{"formula": "monoclinic Si3Ge3N8", "sg": "Pm, monoclinic", "case": "Al atom occupying a Ge lattice site (site 3 of 3), 16.7% Al", "xc": "DFT (r2SCAN)", "remark": "doubtful: the moment doesn't fit the electron count, so bands are partly filled on this k-mesh", "computed widest gap near the Fermi level [eV]": 3.837, "computed gap between filled and empty levels [eV]": 0.000}
{"formula": "Cd2HgS3", "sg": "I-4m2", "case": "Au substituting for Hg, 1 in 5", "xc": "DFT-PBE", "computed widest gap near the Fermi level [eV]": 0.333, "computed gap between filled and empty levels [eV]": 0.000}
{"formula": "trigonal MgZnO2", "sg": "P3m1, trigonal", "case": "neutral Li in an interstitial position, under +1.5% of biaxial strain in the (0001) plane, 36-atom cell", "xc": "DFT-PBEsol", "computed widest gap near the Fermi level [eV]": 1.848, "computed gap between filled and empty levels [eV]": 0.000, "measured": "Mg0.5Zn0.5O (alloy): band gap = 4.5 eV (film, metastable solid solution)"}
{"formula": "tetragonal InGaAl2N4", "sg": "P-42m, tetragonal", "xc": "hybrid DFT (HSE06)", "computed widest gap near the Fermi level [eV]": 3.118, "computed gap between filled and empty levels [eV]": 3.118}
{"formula": "trigonal ScInN2", "sg": "P3m1, trigonal", "case": "neutral Sc vacancy, under -2% of biaxial strain in the (0001) plane, 36-atom cell", "xc": "DFT-PBEsol", "remark": "doubtful", "computed widest gap near the Fermi level [eV]": 1.098}
{"formula": "α-CaH2", "case": "Bi atom occupying a Ca lattice site, 1 in 8", "xc": "DFT-PBEsol", "computed widest gap near the Fermi level [eV]": 1.355, "computed gap between filled and empty levels [eV]": 0.000}
{"formula": "WZ InP", "xc": "DFT (LDA)", "computed widest gap near the Fermi level [eV]": 0.271, "computed gap between filled and empty levels [eV]": 0.271, "measured": "InP (P63mc): band gap = 1.42 eV (nanostructure, 300 K, photoluminescence)"}
{"formula": "trigonal Y3C2I", "sg": "P-3m1, trigonal", "case": "neutral Y vacancy (6-fold site), 24-atom cell", "xc": "DFT-PBE", "computed widest gap near the Fermi level [eV]": 0.434, "computed gap between filled and empty levels [eV]": 0.000}
{"formula": "tetragonal Rb3Mn2Cl7", "sg": "I4/mmm, tetragonal", "case": "O atom occupying a Cl lattice site (site 3 of 3), 7.14% O", "xc": "PBEsol+U", "computed widest gap near the Fermi level [eV]": 2.437, "computed gap between filled and empty levels [eV]": 0.439}
{"formula": "trigonal InAl2Sb3", "sg": "P3m1, trigonal", "case": "neutral Al vacancy (site 2 of 2), 24-atom cell", "xc": "mBJ", "computed widest gap near the Fermi level [eV]": 0.890, "computed gap between filled and empty levels [eV]": 0.000}
{"formula": "trigonal SnSi4C5", "sg": "P3m1, trigonal", "xc": "HSE06@PBE", "computed widest gap near the Fermi level [eV]": 1.686, "computed gap between filled and empty levels [eV]": 1.686}
{"formula": "NiSb2O4", "sg": "P42/mbc", "case": "neutral Cu interstitial, 28-atom cell", "xc": "PBEsol+U", "remark": "not the ground state; doubtful: the moment doesn't fit the electron count, so bands are partly filled on this k-mesh", "computed widest gap near the Fermi level [eV]": 1.193, "computed gap between filled and empty levels [eV]": 0.000}